First-principles data

PdNiSi2 (space group Pmn21) by r²SCAN => density of states within about 0.4 eV of the Fermi energy 0.279 states/eV per atom
CdCr2Se4 (space group I41/amd) by RPBE => calculated widest band gap in the vicinity of the Fermi level 0.534 eV, calculated E_gap (HOMO-LUMO) 0.534 eV; vs measured: CdCr2Se4 (Fd-3m): band gap 1.3 eV (300 K)
yttrium oxide chloride (space group P4/nmm), chlorine-site sulfur, under -1.5% of biaxial strain in the (001) plane, 1 in 8 by MACE-MPA-0 (machine-learned potential) (remark: doubtful: it relaxed to a cell whose proportions differ from the given one's by over 8%) => energy of substitution 1.53 eV
GeSiO4(100) (space group Cmmm), 9.1 Å film by GGA-PBEsol => E_vac − E_CBM 5.23 eV
HfTiN2Cl2 (space group P2_1/m), 2D sheet, 2 layers by HSE => calculated bandgap energy 2.19 eV
Sr2CrHfO6 (space group Fm-3m), Rh substituting for Cr, 1 in 4 by GGA-PBEsol => density of states within about 0.4 eV of the Fermi energy 0.312 states/eV per atom, spin polarisation in the vicinity of the Fermi level 83.69 %, total magnetization of the cell 5 μB, highest spin moment of any atom 1.757 μB
LiGaO2 (space group P41212), (001) surface, 6.4 Å film by DFT-LDA => E_vac − E_CBM 4.05 eV
ScSbSeTe2 (space group Cm), 2D sheet, 1 layer by optB88-vdW (remark: doubtful) => E_vac − E_CBM 4.76 eV
RhCo(11-20) (space group P-6m2), 7.9 Å film by GGA-PBEsol => surface formation energy 2.74 J/m2
CoP3 (space group Im-3), Ru substituting for Co, 1 in 8 by GGA-PBEsol => energy of substitution 0.72 eV
CdMgO2(10-10) (space group R-3m), 4.5 Å film by MACE-MPA-0 (machine-learned potential) => surface formation energy 1.30 J/m2
yttrium orthotantalate(100) (space group I-4m2), 4.0 Å film by HSE => E_vac − E_CBM 2.21 eV
magnesium silicon diphosphide(010) (space group Pna2_1), 4.0 Å film by HSE => E_vac − E_VBM 6.41 eV
FeW3 (space group Fm-3m) by EAM (force field) => G_Hill 125.6 GPa, aggregate Young's modulus Y (VRH) 323.4 GPa, Γ-point frequency of the computational cell's topmost phonon branch 227.7 cm⁻¹, ΔE_mix vs. Im-3m W and Im-3m Fe -96.25 meV atom⁻¹, isotropic Poisson ratio (VRH) 0.287, longitudinal sound speed in the polycrystalline material 4.984 km/s
TaNbAsP (space group Imm2) by GGA-PBE => formation energy from the elements -0.81 eV atom⁻¹
stannous sulfide(110) (space group Pnma), 9.4 Å film by HSE06@PBE => E_vac − E_VBM 5.29 eV; vs measured: SnS (Pnma): ionisation energy 4.71 eV (single crystal, 300 K, XPS)
WSSe (space group R3m), 2D sheet, 2 layers by DFT-LDA (remark: doubtful) => E_vac − E_VBM 5.53 eV
ScAl3O6 (space group R3), oxygen-site nitrogen (site 2 of 2), 8.33% N by GGA-PBEsol => total magnetization of the cell 0.998 μB, highest spin moment of any atom 0.494 μB
Mg2Cd2S3Se (space group Cmmm), neutral selenium vacancy, under -1% of biaxial strain in the (010) plane ({001} on the underlying tetragonal axes), 32-atom cell, from the pure elements by GGA-PBE => energy of formation 2.24 eV
CsRbO2 (space group Imm2), (100) surface, 8.4 Å film by HSE06@PBE => E_vac − E_CBM 0.81 eV
LiSn(110) (space group P2/m), 8.1 Å film by SevenNet-l3i5 (machine-learned potential) => surface formation energy 0.34 J/m2
Ba2ZrSnO6 (space group P4/mmm), oxygen-site nitrogen (next to 2 Sn), 8.33% N by GGA-PBEsol => calculated widest band gap in the vicinity of the Fermi level 2.541 eV, calculated E_gap (HOMO-LUMO) 0.000 eV; vs measured: undoped BaZr0.5Sn0.5O3 (alloy, Pm-3m): band gap 4.2 eV (UV-vis diffuse reflectance at room temperature)
In2SeS, 2D sheet by revTPSS (remark: doubtful) => E_vac − E_CBM 4.16 eV
Na2AlInSi4O12 (space group C2), sodium-site lithium (site 2 of 2), 1 in 4 by PET-OMat-S+D3(BJ) (machine-learned potential) => energy of substitution -0.07 eV
gallium germanium telluride, neutral gallium vacancy in a sheet, 24-atom cell by GGA-PBEsol (remark: doubtful) => total magnetization of the cell 0.333 μB, highest spin moment of any atom 0.062 μB
A-type lutetium sesquioxide(0001), 17.2 Å film by PBE+D3(BJ) => E_vac − E_CBM 2.72 eV; vs measured: Lu2O3 (Ia-3): electron affinity 2 eV
CoAg (space group P-6m2), (11-20) surface, 8.0 Å film by GGA-PBEsol => total magnetic moment per atom 0.86 Bohr magnetons per atom
Zn2STe (space group R3m) by GGA-PBEsol => lattice constant a 4.040 angstrom, lattice constant c 19.82 angstrom, D_calc 5.164 g/cc, average distance from each atom to its closest neighbor 2.397 angstrom, shortest interatomic contact 2.308 angstrom
Pd2Al (space group Pnma), (010) surface, 8.2 Å film by GGA-PBE => calculated bandgap energy 0.00 eV
HfVB4 (space group Immm) by PET-OMAD-S (machine-learned potential) => average volume per atom 8.8 Å3/atom
YCI, 2D sheet by r²SCAN => density of states within about 0.4 eV of the Fermi energy 0.258 states/eV per atom
cubic aluminum monophosphide, neutral aluminum vacancy, 54-atom cell by GGA-PBEsol (remark: doubtful: the moment doesn't fit the electron count, so bands are partly filled on this k-mesh) => total magnetization of the cell 1.25 μB, highest spin moment of any atom 0.096 μB